Computed values

Mn3AuZn4 (Cmmm) | SevenNet-l3i5 (machine-learned potential) | VRH shear modulus G: 27.02 GPa | Young's modulus E in the Hill approximation: 73.85 GPa | ν_VRH: 0.366 | polycrystalline longitudinal sound velocity: 3.798 km/s | isotropic aggregate VS: 1.744 km/s | elastic Debye temperature θD: 239.6 K
B11 ZrAg (No. 129) | EAM (force field) (remark: doubtful: it relaxed to a cell whose proportions differ from the given one's by over 8%) | VRH shear modulus G: 24.90 GPa | Young's modulus E in the Hill approximation: 69.44 GPa | second-order elastic constant C11: 117.9 GPa | second-order elastic constant C12: 105.2 GPa | second-order elastic constant C13: 107.0 GPa | second-order elastic constant C33: 114.9 GPa
In₃PAs₂ (No. 156) | DFT (PBE) (remark: doubtful: the k-mesh, or the interpolation on it, may be too coarse) | VRH shear modulus G: 21.41 GPa | Young's modulus E in the Hill approximation: 56.40 GPa | second-order elastic constant C11: 81.29 GPa | second-order elastic constant C12: 44.64 GPa | ν_VRH: 0.317 | empirically estimated Vickers hardness: 3.233 GPa
TiCo₂Be (No. 225) | r2SCAN meta-GGA | VRH shear modulus G: 126.0 GPa | Young's modulus E in the Hill approximation: 314.6 GPa | second-order elastic constant C11: 366.7 GPa | second-order elastic constant C12: 128.4 GPa | second-order elastic constant C44: 130.9 GPa | ν_VRH: 0.248
ZrSn₂S₄Se₂ (No. 156) | PET-OMat-S+D3(BJ) (machine-learned potential) | VRH shear modulus G: 23.28 GPa | Young's modulus E in the Hill approximation: 58.60 GPa | second-order elastic constant C11: 127.3 GPa | second-order elastic constant C12: 36.81 GPa | second-order elastic constant C13: 15.94 GPa | second-order elastic constant C33: 39.12 GPa
InGaS2 (P-6m2) | MACE-MPA-0+D3(BJ) (machine-learned potential) | VRH shear modulus G: 16.00 GPa | Young's modulus E in the Hill approximation: 39.36 GPa | second-order elastic constant C11: 83.51 GPa | second-order elastic constant C12: 29.09 GPa | second-order elastic constant C13: -3.04 GPa | second-order elastic constant C33: 36.95 GPa
Ca₂TiSnO₆ (No. 225) | LAK (remark: doubtful: the cell is unstable against strain in DFT) | VRH shear modulus G: 95.90 GPa | Young's modulus E in the Hill approximation: 244.4 GPa | second-order elastic constant C11: 339.9 GPa | second-order elastic constant C12: 100.9 GPa | second-order elastic constant C44: 82.76 GPa | ν_VRH: 0.274
NaCl-type AgCl | DFT (PBEsol) | VRH shear modulus G: 7.74 GPa | Young's modulus E in the Hill approximation: 22.21 GPa | second-order elastic constant C11: 77.88 GPa | second-order elastic constant C12: 46.70 GPa | second-order elastic constant C44: 4.64 GPa; vs measured: shear modulus = 8.1 GPa (rock salt, 300 K, Hill average of single-crystal constants, ultrasonic pulse), Young's modulus = 19.99 GPa (single crystal), C11 = 60.1 GPa (NaCl type, single crystal, 298 K), C12 = 36 GPa (single crystal, 298 K), C44 = 6.25 GPa (NaCl structure, single crystal, 298 K)
MgO (No. 136), cell parameters taken from ZnO | r2SCAN meta-GGA | VRH shear modulus G: 41.25 GPa | Young's modulus E in the Hill approximation: 110.8 GPa | second-order elastic constant C11: 135.2 GPa | second-order elastic constant C12: 101.3 GPa | second-order elastic constant C13: 97.95 GPa; vs measured: unstrained MgO (Fm-3m): shear modulus = 131 GPa, Young's modulus = 305 GPa (polycrystal, fully dense)
NaCl-type TlBr, cell parameters taken from TlCl | DFT (PBE) | VRH shear modulus G: 7.47 GPa | Young's modulus E in the Hill approximation: 20.56 GPa | second-order elastic constant C11: 63.35 GPa | second-order elastic constant C12: 10.03 GPa | second-order elastic constant C44: 1.95 GPa; vs measured: unstrained TlBr (CsCl type, Pm-3m): shear modulus = 8.96 GPa (single crystal, 298 K, Hill average of single-crystal constants, ultrasonic pulse); unstrained TlBr (Pm-3m): Young's modulus = 23 GPa
Hf₃Zr₂CN₄ (No. 160) | PET-OMat-S (machine-learned potential) | VRH shear modulus G: 144.4 GPa | Young's modulus E in the Hill approximation: 361.3 GPa | second-order elastic constant C11: 428.0 GPa | second-order elastic constant C12: 139.3 GPa | second-order elastic constant C13: 160.5 GPa | second-order elastic constant C33: 398.4 GPa
ordered Ta₀.₂₅Nb₀.₇₅N (No. 12) | PET-OMat-S (machine-learned potential) | VRH shear modulus G: 93.04 GPa | Young's modulus E in the Hill approximation: 251.9 GPa | ν_VRH: 0.354 | polycrystalline longitudinal sound velocity: 6.511 km/s | isotropic aggregate VS: 3.098 km/s | elastic Debye temperature θD: 465.9 K
Ba₃ZrSn₂O₉ (No. 123) | SevenNet-0 (machine-learned potential) | VRH shear modulus G: 83.82 GPa | Young's modulus E in the Hill approximation: 210.2 GPa | ν_VRH: 0.254 | polycrystalline longitudinal sound velocity: 6.225 km/s | isotropic aggregate VS: 3.576 km/s | elastic Debye temperature θD: 480.1 K
ordered Ni₂In₁.₅Al₁.₅ (No. 10) | MACE-MPA-0 (machine-learned potential) | VRH shear modulus G: 56.96 GPa | Young's modulus E in the Hill approximation: 144.6 GPa
B4Ge (R-3m) | MACE-MPA-0 (machine-learned potential) | VRH shear modulus G: 67.53 GPa | Young's modulus E in the Hill approximation: 178.4 GPa | second-order elastic constant C11: 302.3 GPa | second-order elastic constant C12: 149.2 GPa | second-order elastic constant C13: 69.72 GPa | second-order elastic constant C33: 318.2 GPa
ordered InP₀.₅As₀.₅ (No. 156) | r2SCAN meta-GGA | VRH shear modulus G: 31.40 GPa | Young's modulus E in the Hill approximation: 80.88 GPa | second-order elastic constant C11: 109.0 GPa | second-order elastic constant C12: 46.20 GPa | second-order elastic constant C13: 33.61 GPa
IrCoSi₄ (No. 166) | PET-OMat-S (machine-learned potential) | VRH shear modulus G: 46.33 GPa | Young's modulus E in the Hill approximation: 127.2 GPa | second-order elastic constant C11: 223.8 GPa | second-order elastic constant C12: 110.7 GPa | second-order elastic constant C13: 158.6 GPa | second-order elastic constant C33: 214.7 GPa
LaPdIn (No. 189) | MACE-MPA-0 (machine-learned potential) | VRH shear modulus G: 27.53 GPa | Young's modulus E in the Hill approximation: 72.35 GPa | second-order elastic constant C11: 99.76 GPa | second-order elastic constant C12: 41.81 GPa | second-order elastic constant C13: 55.24 GPa | second-order elastic constant C33: 79.96 GPa
trigonal Se (No. 152) | PET-MAD-S 1.6+D3(BJ) (machine-learned potential) | VRH shear modulus G: 8.03 GPa | Young's modulus E in the Hill approximation: 19.89 GPa | second-order elastic constant C11: 14.71 GPa | second-order elastic constant C12: 4.55 GPa | second-order elastic constant C13: 8.78 GPa | second-order elastic constant C33: 68.30 GPa; vs measured: shear modulus = 9 GPa, Young's modulus = 23.4 GPa (hexagonal, isotropic average from single-crystal elastic constants, ultrasonics), C11 = 19.8 GPa (at room temperature, on a single crystal), C12 = 7.1 GPa (hexagonal, single crystal, 300 K), C13 = 26.2 GPa (hexagonal, single crystal, 300 K), C33 = 83.6 GPa (at room temperature, on a single crystal)
C (Fd-3m) | DFT-LDA | VRH shear modulus G: 550.7 GPa | Young's modulus E in the Hill approximation: 1183 GPa | second-order elastic constant C11: 1109 GPa | second-order elastic constant C12: 140.7 GPa | second-order elastic constant C44: 600.1 GPa; vs measured: shear modulus = 530.6 GPa (diamond, 300 K), Young's modulus = 1200 GPa (diamond, approximate value), C11 = 1076.4 GPa (cubic, 298 K), C12 = 125 GPa (diamond, single crystal, 298 K, adiabatic), C44 = 577.4 GPa (diamond, single crystal, Brillouin scattering)
NiAgIn2 (C2/m) | PET-OMat-S (machine-learned potential) | VRH shear modulus G: 27.08 GPa | Young's modulus E in the Hill approximation: 72.62 GPa | ν_VRH: 0.341 | polycrystalline longitudinal sound velocity: 3.733 km/s | isotropic aggregate VS: 1.833 km/s | elastic Debye temperature θD: 224.3 K
Fe₃PtNi₈ (No. 47) | EAM (force field) | VRH shear modulus G: 65.45 GPa | Young's modulus E in the Hill approximation: 173.9 GPa
BaSnZr₂O₆ (No. 25) | MACE-MPA-0 (machine-learned potential) | VRH shear modulus G: 60.62 GPa | Young's modulus E in the Hill approximation: 157.7 GPa | ν_VRH: 0.301 | polycrystalline longitudinal sound velocity: 6.072 km/s | isotropic aggregate VS: 3.240 km/s | elastic Debye temperature θD: 433.4 K
TaMnB₂ (No. 38) | PET-OMat-S (machine-learned potential) | VRH shear modulus G: 176.1 GPa | Young's modulus E in the Hill approximation: 427.1 GPa | ν_VRH: 0.213 | polycrystalline longitudinal sound velocity: 6.731 km/s | isotropic aggregate VS: 4.066 km/s | elastic Debye temperature θD: 620.4 K
Ta₂VN₃ (No. 174) | PET-OMAD-S (machine-learned potential) | VRH shear modulus G: 170.0 GPa | Young's modulus E in the Hill approximation: 427.2 GPa | second-order elastic constant C11: 484.9 GPa | second-order elastic constant C12: 224.9 GPa | second-order elastic constant C13: 144.5 GPa | second-order elastic constant C33: 633.6 GPa
As2Se3 (C2/m) | PBE+D3(BJ) | VRH shear modulus G: 25.32 GPa | Young's modulus E in the Hill approximation: 60.76 GPa | ν_VRH: 0.200; vs measured: As2Se3 (amorphous): shear modulus = 8 GPa, Poisson's ratio = 0.3; As2Se3 (amorphous, glass): Young's modulus = 18.3 GPa
cinnabar-type HgSe (P3221), on the lattice of HgS | PBE+D3(BJ) | VRH shear modulus G: 19.67 GPa | Young's modulus E in the Hill approximation: 52.09 GPa | second-order elastic constant C11: 71.03 GPa | second-order elastic constant C12: 28.79 GPa | second-order elastic constant C13: 43.33 GPa; vs measured: unstrained HgSe (F-43m): shear modulus = 14.8 GPa (isotropic average of measured elastic constants)
InAlO3 (P63/mmc), on the lattice of InGaO3 | DFT (PBEsol) | VRH shear modulus G: 83.87 GPa | Young's modulus E in the Hill approximation: 212.7 GPa | second-order elastic constant C11: 248.0 GPa | second-order elastic constant C12: 104.4 GPa | second-order elastic constant C13: 103.8 GPa
PtCo₃Ge₄ (No. 6) | PET-OMat-S (machine-learned potential) | VRH shear modulus G: 64.08 GPa | Young's modulus E in the Hill approximation: 168.3 GPa
LiRhIn₂ (No. 225) | PET-OMAD-S (machine-learned potential) | VRH shear modulus G: 37.94 GPa | Young's modulus E in the Hill approximation: 100.8 GPa | second-order elastic constant C11: 118.5 GPa | second-order elastic constant C12: 87.44 GPa | second-order elastic constant C44: 67.98 GPa | ν_VRH: 0.328
Al2SnWO8 (Cm) | PET-MAD-S 1.6 (machine-learned potential) | VRH shear modulus G: 71.42 GPa | Young's modulus E in the Hill approximation: 188.3 GPa | ν_VRH: 0.318 | polycrystalline longitudinal sound velocity: 6.873 km/s | isotropic aggregate VS: 3.548 km/s | elastic Debye temperature θD: 519.2 K
PbSi3C2Ge2 (Pm) | SevenNet-l3i5 (machine-learned potential) (remark: doubtful: it relaxed to a cell whose proportions differ from the given one's by over 8%) | VRH shear modulus G: 35.08 GPa | Young's modulus E in the Hill approximation: 94.33 GPa | ν_VRH: 0.344 | polycrystalline longitudinal sound velocity: 5.220 km/s | isotropic aggregate VS: 2.543 km/s | elastic Debye temperature θD: 326.8 K